Calculated properties

dipotassium hexafluoronickelate in Fm-3m, no. 225, (110) facet, 11.4 Å film
functional: LDA
CBM depth below vacuum: 6.47 eV

Sc7P3 in P63mc, no. 186, Sc_i^{×} center, 40-atom cell
functional: OFR2
near-Fermi-level density of states (DOS, window half-width ≈ 0.4 eV): 0.930 states/eV per atom

rubidium metavanadate in Pbcm, no. 57, (010) facet, 17.0 Å film
functional: HSE06
calculated bandgap energy: 4.40 eV
experiment: bulk RbVO3 (Pbcm): band gap 3.1 eV (powder, 295 K, diffuse reflectance)

Ge7S2SeTe4 in Cm, no. 8, V_S^{×} center (site 1 of 2), 42-atom cell
functional: r2SCAN
calculated gap between the highest occupied and lowest unoccupied levels: 0.000 eV

Al2TaNbO8 in C2, neutral O vacancy (site 1 of 4), 24-atom cell
functional: HSE06
calculated largest eigenvalue gap in the neighborhood of the Fermi level: 2.432 eV
calculated gap between the highest occupied and lowest unoccupied levels: 1.921 eV

SbS2 in C2/m, no. 12, atomically thin sheet, 1 layer
functional: r²SCAN+D3(BJ)
formation energy per atom: -0.17 eV atom⁻¹

Cd3SnPb2As3Sb3 in Cm, no. 8
functional: r2SCAN
average distance from Sn to its 4 nearest neighbors: 2.790 Å
average distance from Pb to its 4 nearest neighbors: 2.881 Å

Zr2CuAs4 in P-4m2, no. 115, Kr_i^{×} center, 28-atom cell, from the pure elements
functional: PBEsol
ΔE_f: 6.26 eV

MnAlSi in P4/nmm, no. 129, (001) facet, 17.1 Å film
functional: HSE06
near-Fermi-level density of states (DOS, window half-width ≈ 0.2 eV): 0.293 states/eV per atom
spin polarization P close to the Fermi level: 3.53 %
maximum local spin moment: 3.336 Bohr magnetons

Y3Zn2Ga, slab cut parallel to the (110) plane, about 8 Å thick
functional: PBEsol
near-Fermi-level density of states (DOS, window half-width ≈ 0.2 eV): 0.784 states/eV per atom

Fe3PtNi4 in Cmmm, no. 65
functional: r2SCAN
longitudinal wave speed c_L in a polycrystal: 5.652 km s⁻¹
v_t (polycrystal): 3.000 km s⁻¹
θ_D from the mean sound velocity: 439.2 K

AuGeAs2 in I-42d, no. 122, V_As^{×} center, 32-atom cell
functional: HSE06
near-Fermi-level density of states (DOS, window half-width ≈ 0.4 eV): 0.356 states/eV per atom